Calculated properties

PW91 run on tetragonal ZrO2(100) surface, thickness t = 5.4 Å (remark: doubtful: it includes the strain energy of another functional's geometry) finished: surface energy = 1.65 J/m2; vs expt.: ZrO2 (tetragonal, P42/nmc): mean surface energy 0.9 J/m² (powder, nanostructure, surface enthalpy, nanocrystalline, area from XRD crystallite size, oxide melt solution calorimetry)
PBE+D3(BJ) run on GaAlN2(010) surface (space group Pmc2_1), thickness t = 16.3 Å (remark: doubtful: it includes the strain energy of another functional's geometry) finished: surface energy = 2.09 J/m2
SevenNet-l3i5 (machine-learned potential) run on ZrNiSi2(100) surface (space group Pmn2_1), thickness t = 9.7 Å finished: surface energy = 1.33 J/m2
PBEsol run on cristobalite-type BAsO4(100) surface, thickness t = 4.5 Å finished: surface energy = 1.37 J/m2
rVV10 run on LaCuOSe(100) surface (space group P4/nmm), thickness t = 4.1 Å (remark: doubtful: it includes the strain energy of another functional's geometry) finished: surface energy = 0.82 J/m2
r2SCAN run on Fe (space group Fm-3m), (001) surface, 5.1 Å film (remark: doubtful: it includes the strain energy of another functional's geometry) finished: surface energy = 3.83 J/m2; vs expt.: Fe (Im-3m): mean surface energy 2.475 J/m² (extrapolated to 0 K, from the liquid's surface tension)
PET-OMat-S (machine-learned potential) run on InGa2AlSb4(11-20) surface (space group R3m), thickness t = 8.8 Å finished: surface energy = 0.42 J/m2
PBEsol run on CaAl2Si2-type BaCd2As2 (space group P-3m1), (10-11) surface, 13.9 Å film finished: surface energy = 0.71 J/m2
MACE-MPA-0 (machine-learned potential) run on Au3Bi(100) surface (space group Pmmn), thickness t = 9.1 Å finished: surface energy = 0.59 J/m2
PBE+D3 run on hexagonal La2O2S(11-20) surface, thickness t = 4.1 Å (remark: doubtful: it includes the strain energy of another functional's geometry) finished: surface energy = 1.01 J/m2
PET-MAD-S 1.6 (machine-learned potential) run on PtAuSn8(010) surface (space group C222), thickness t = 17.6 Å finished: surface energy = 0.40 J/m2
PBE run on hexagonal GdCl3(0001) surface, thickness t = 8.1 Å finished: surface energy = 0.26 J/m2
PW91 run on L12 Ag3Au (space group Pm-3m), (111) surface, 7.2 Å film (remark: doubtful: it includes the strain energy of another functional's geometry) finished: surface energy = 0.78 J/m2
MACE-MPA-0 (machine-learned potential) run on MgCd3O4(010) surface (space group Amm2), thickness t = 13.0 Å finished: surface energy = 0.72 J/m2
PET-OMat-S (machine-learned potential) run on CaFe2PAs (space group I4mm), (100) surface, 3.9 Å film finished: surface energy = 1.25 J/m2
PBEsol+D3(BJ) run on wurtzite AlN(10-10) surface, thickness t = 8.1 Å (remark: doubtful: it includes the strain energy of another functional's geometry) finished: surface energy = 2.93 J/m2
PET-OMat-S (machine-learned potential) run on PtCoGeSi (space group P4mm), (110) surface, 7.0 Å film finished: surface energy = 0.70 J/m2
PET-MAD-S 1.6 (machine-learned potential) run on Ti5NbN6(100) surface (space group C2/m), thickness t = 9.0 Å finished: surface energy = 2.93 J/m2
PBE run on PdSe2 (space group Pa-3), (001) surface, 12.5 Å film finished: surface energy = 0.21 J/m2
PBEsol run on CsFe2As2 (space group I4/mmm), (101) surface, 3.6 Å film finished: surface energy = 0.92 J/m2
r2SCAN run on Ru2Si (space group Pnma), (100) surface, 10.5 Å film finished: surface energy = 2.65 J/m2
PW91 run on vacancy-ordered double perovskite K2PtBr6(111) surface (space group Fm-3m), thickness t = 6.1 Å (remark: doubtful: it includes the strain energy of another functional's geometry) finished: surface energy = 0.06 J/m2
PBE run on Mg2HgZnO4(010) surface (space group Amm2), thickness t = 4.0 Å (remark: doubtful: the cells may differ in a second way, such as a distortion that only some of them made, so their differences needn't come from the stated change) finished: surface energy = 2.68 J/m2
MACE-MPA-0 (machine-learned potential) run on CuPt-ordered GaInAs2(11-20) surface (space group R3m), thickness t = 6.2 Å finished: surface energy = 0.48 J/m2
PBE run on α-Sr2VO4 (space group I4/mmm), (001) surface, 6.4 Å film finished: surface energy = 0.61 J/m2
PBEsol run on In5N2P2As (space group I-4m2), (100) surface, 7.9 Å film finished: surface energy = 0.65 J/m2
PBEsol run on L10 PdPt(101) surface, thickness t = 4.6 Å (remark: doubtful: it includes the strain energy of another functional's geometry) finished: surface energy = 1.87 J/m2
MACE-MPA-0 (machine-learned potential) run on B2 CoGa(110) surface (space group Pm-3m), thickness t = 12.2 Å finished: surface energy = 1.49 J/m2
PBEsol run on HgZnSe2 (space group P3m1), (11-20) surface, 8.3 Å film finished: surface energy = 0.19 J/m2
Stillinger-Weber (force field) run on HgTe(110) surface (space group F-43m), thickness t = 6.9 Å finished: surface energy = 0.42 J/m2
MACE-MPA-0 (machine-learned potential) run on Ga2Cu (space group Fm-3m), (110) surface, 4.1 Å film finished: surface energy = 0.74 J/m2
PET-OMat-S (machine-learned potential) run on KSb(010) surface (space group P2_1/c), thickness t = 14.2 Å finished: surface energy = 0.24 J/m2